CaLaSe2 (R-3m) was studied in DFT-r2SCAN, where its volume equals 27 Å³/atom.
Cs₄OF₂ (Cmmm) was studied in r²SCAN+rVV10, where its shear modulus equals 9 GPa and its Young's modulus equals 23 GPa.
Within r²SCAN+U, Na6Fe3(PO4)4 (I-43d) is found to have a density of 2.88 g/cm³ and an energy above competing phases of 24 meV/atom.
YFeO3 (P63cm) was studied in r²SCAN+U, where its largest longitudinal piezoelectric strain coefficient equals 0.3 pC/N, its largest longitudinal piezoelectric stress coefficient equals 0.05 C/m², its largest transverse coefficient e31,f of a clamped film equals 0.06 C/m², its hydrostatic piezoelectric coefficient equals 0.0 pC/N, its least principal strain coefficient in a field along the polar axis equals -0.1 pC/N and its largest piezoelectric shear coefficient equals 0.7 pC/N.
Within DFT-r2SCAN, scandium titanium carbide (ScTi₃C₄) (Cmmm) is found to have a magnetic moment of 0.0 μB/atom.
The (0001) surface of TaMo4N3 (P-6m2) was studied in DFT-r2SCAN, where its surface energy equals 2.5 J/m2.
calcium mercury oxide (Ca₉Hg₁₁O₂₀) (P1̄) (gap: HSE06, wavelength: 589, thickness: 500) was studied in DFT-r2SCAN, where its theoretical Kane energy of the transition across the least direct gap equals 0.01 eV.
Within r²SCANh, Ag₃AsS₄ (Pmn2₁) is found to have a volume of 23 Å³/atom. Measurements on it find a volume of 22.33 Å³/atom (diffraction).
Within DFT-r2SCAN, bismuth iridium oxide (Bi₃IrO₇) (Cmcm) is found to have a volume of 14 Å³/atom.
Cs2GeO3 (P63) was studied in DFT-r2SCAN, where its formation energy equals -1.9 eV/atom.
Within r²SCAN+U, Rb3LaMo2O8 (P21) (remark: the magnetic order is undecided) is found to have a magnetic moment of 0.1 μB/atom.
Within DFT-r2SCAN, magnesium scandium zirconium nitride (MgSc₃Zr₂N₆) (C2/m) is found to have a contrast of the reflectance between polarisations at 633 nm of 2 points.
titanium osmium telluride (Ti₆OsTe₂) (P6̄2m) was studied in r²SCAN+rVV10, where its magnetic moment equals 0.0 μB/atom.
Within r²SCAN+U, CrVO4 (Pmn21) is found to have a largest atomic moment of 2.35 μB, a magnetisation of 0.59 T and a lead of parallel spins over the best other order of 6 meV per magnetic atom. Experiment gives CrVO4 (Cmcm) an ordered moment of 2.1 μB (for Cr, 4.2 K).
Within DFT-r2SCAN, intermetallic Sc₄Zr₅ (P6̄m2) is found to have a bulk modulus of 77 GPa.
Within DFT-HSE06, PdGe₂O₆ (P4₂/mnm) is found to have a theoretical band gap of 2.8 eV.